DFT results

[rev-vdW-DF2] rhombohedral Bi1 Sb1 Sn1 Te4 (R3m, no. 160) (remark: doubtful: the gap is so narrow that the bands may be inverted): CBM effective mass = 0.11 m0
[LDA] cubic intermetallic Ni4Al3Sn (Im-3m, no. 229), neutral Sn vacancy, 32 atoms per supercell, pure elements as reference (remark: doubtful: it includes the strain energy of another functional's geometry): defect formation energy = 1.83 eV
[revPBE] tetragonal cobalt nickel silicide CoNiSi4(101) (P4/mmm, no. 123), 9.2 Å thick: mean density of states in a window of roughly ±0.2 eV centred on EF = 0.224 states/eV per atom
[PBEsol] MnP-type PtSi, Sb-on-Si substitution, 6.25% Sb substitution: lattice parameter a = 5.668 Å, lattice parameter b = 3.624 Å, unit-cell parameter c = 5.936 Å, average distance from the dopant site to its 8 nearest neighbors = 2.754 Å, relative change in mean atomic volume = 2.369 %
[r2SCAN+rVV10] β-Si3N4(0001), 7.3 Å thick (remark: doubtful: it includes the strain energy of another functional's geometry): surface energy σ = 3.20 J/m2; vs experiment: Si3N4 (phase not stated): mean surface energy = 1.8 J/m² (clean powder)
[PBE+D3(BJ)] rhombohedral gallium aluminum oxide GaAlO3(10-11) (R-3, no. 148), 8.1 Å thick: theoretical Eg (direct) = 2.626 eV; vs experiment: GaAlO3 (alloy, R-3c): band gap = 6.45 eV (film, XPS energy-loss onset)
[PBE+D3(BJ)] trigonal Hf1 S1 Te1 (P3m1, no. 156): mean density of states in a window of roughly ±0.4 eV centred on EF = 0.210 states/eV per atom
[PBE] trigonal C2 Si1 Ta1 (P3m1, no. 156), vanadium-on-Ta substitution (site 1 of 3), 16.7% V substitution: lattice parameter a = 3.199 Å, unit-cell parameter c = 16.44 Å, average distance from the dopant site to its 4 nearest neighbors = 1.972 Å, relative change in mean atomic volume = -1.910 %
[r2SCAN] trigonal Be1 S1 Se2 Zn2(11-20) (P3m1, no. 156), 3.8 Å thick: surface energy σ = 0.26 J/m2
[HSE06] tetragonal zircon BiVO4 (I41/amd), (110) surface, 7.8 Å film: ionization energy = 8.44 eV
[PBE] hexagonal tantalum niobium nitride TaNbN2(11-20) (P-6m2, no. 187), 4.4 Å thick: mean density of states in a window of roughly ±0.2 eV centred on EF = 0.864 states/eV per atom
[PBEsol] corundum-type Ti2O3 (R-3c): mean density of states in a window of roughly ±0.4 eV centred on EF = 0.464 states/eV per atom
[LDA] SbGaSe2Te (R3m), sheet, 1 layer (remark: doubtful: the gap is so narrow that the bands may be crossed or inverted): theoretical band gap = 0.12 eV
[PBEsol] cubic titanium tin oxide TiSnO4 (F-43m, no. 216), Al-on-Ti substitution, 1 out of 4: total spin magnetic moment of the cell = 1 μB, largest atomic spin magnetic moment = 0.162 μB
[SCAN] cubic Fe(111) (Fm-3m, no. 225), 13.8 Å thick (remark: doubtful): mean density of states in a window of roughly ±0.2 eV centred on EF = 1.711 states/eV per atom
[LAK] trigonal Cd2 Hg1 Se1 Te2 (P3m1, no. 156), Bi-on-Se substitution, 1 out of 4: largest atomic spin magnetic moment = 0.254 μB
[LDA] tetragonal intermetallic CoNiAg2Cu4 (P4/nmm, no. 129): magnetic moment = 0.14 Bohr magnetons per atom
[PBE] zinc oxide ZnO: V/N = 12.3 A^3/atom; vs experiment: volume = 11.80 Å³/atom (diffraction)
[HSE06@PBE] LiNbO3-type LiTaO3: theoretical band gap = 5.65 eV; vs experiment: band gap = 4.7 eV
[SevenNet-l3i5 (machine-learned potential)] tetragonal lithium copper phosphide LiCu2P2(100) (I4/mmm, no. 139), 3.9 Å thick: surface energy σ = 0.60 J/m2
[MACE-MPA-0 (machine-learned potential)] orthorhombic magnesium cadmium zinc oxide MgCdZn2O4 (Amm2, no. 38): minimum optical phonon frequency ω_min at the Γ point (imaginary modes negative) = 47.52 cm-1
[PBE] orthorhombic Al1 B2 N3 (Imm2, no. 44), C-on-N substitution (4-fold site), 1 out of 15: lattice parameter a = 2.712 Å, lattice parameter b = 8.293 Å, unit-cell parameter c = 3.958 Å, average distance from the dopant site to its 2 nearest neighbors = 1.592 Å, relative change in mean atomic volume = 0.741 %
[PBE] monoclinic Cs1 H4 O8 P2 Rb1 (Pm, no. 6): mean bond length at the Rb site for 4-fold coordination = 3.077 Å, mean bond length at the Cs site for 4-fold coordination = 3.172 Å
[PBE+D3(BJ)] beta-Nb3Br8, two-dimensional crystal, thickness of 3 layers: average distance from each atom to its closest neighbor = 2.621 Å, thickness excluding van der Waals radii = 16.65 Å, average interlayer spacing = 6.457 Å
[PBEsol] trigonal indium gallium scandium nitride InGaSc2N4 (P3m1, no. 156), Si-on-Ga substitution, 1 out of 4 (remark: doubtful): substitutional energy = -0.16 eV
[GFN1-xTB (tight binding)] orthorhombic As1 In6 P4 Sb1 (C222, no. 21): isotropic aggregate VS = 1.777 km/s, θD from the mean sound velocity = 196.9 K
[PBE] tetragonal intermetallic BaAl4 (I4/mmm, no. 139): mean density of states in a window of roughly ±0.4 eV centred on EF = 0.280 states/eV per atom
[PBE] LaScSi (I4/mmm), (100) surface, 4.3 Å film: work function = 2.81 eV
[HSE06] trigonal S4 Se4 Sn3 Ti1 (P3m1, no. 156): theoretical largest energy gap near the Fermi level = 1.007 eV, theoretical ε(lowest unoccupied) − ε(highest occupied) = 1.007 eV
[r2SCAN] orthorhombic intermetallic TaW (Cmmm, no. 65): mean density of states in a window of roughly ±0.2 eV centred on EF = 0.724 states/eV per atom, average electron speed at the Fermi level = 6.564 10⁵ m/s
[r2SCAN] monoclinic Ge2 Hf1 O8 Zr1 (C2, no. 5), Al-on-Ge substitution (site 1 of 2), 1 out of 4: lattice parameter a = 6.883 Å, lattice parameter b = 10.50 Å, unit-cell parameter c = 4.866 Å, average distance from the dopant site to its 4 nearest neighbors = 1.795 Å, relative change in mean atomic volume = -0.166 %
[B3LYP] α-Bi2SeO5 (Aem2, no. 39): theoretical largest energy gap near the Fermi level = 4.499 eV, theoretical ε(lowest unoccupied) − ε(highest occupied) = 4.499 eV